formula, space group, system, lab value, method, result
SrIrBN(100) surface, P4/nmm, film 13.1 angstroms in thickness, -, r²SCAN, vacuum work function 3.54 eV
scheelite-type lutetium vanadate, -, -, LuVO4 (I41/amd): band gap = 3.79 eV (normal-incidence reflectance maximum), HSE, computed band gap 4.30 eV
Sr2IrNiO6(100) surface, I4/m, film 10.9 angstroms in thickness, -, GGA-PBEsol, magnetic moment per atom 0.28 μ_B/atom
Cs2TeCl4Br2, I4/mmm, -, -, r²SCAN, hole conductivity effective mass (directional harmonic mean) 1.497 m₀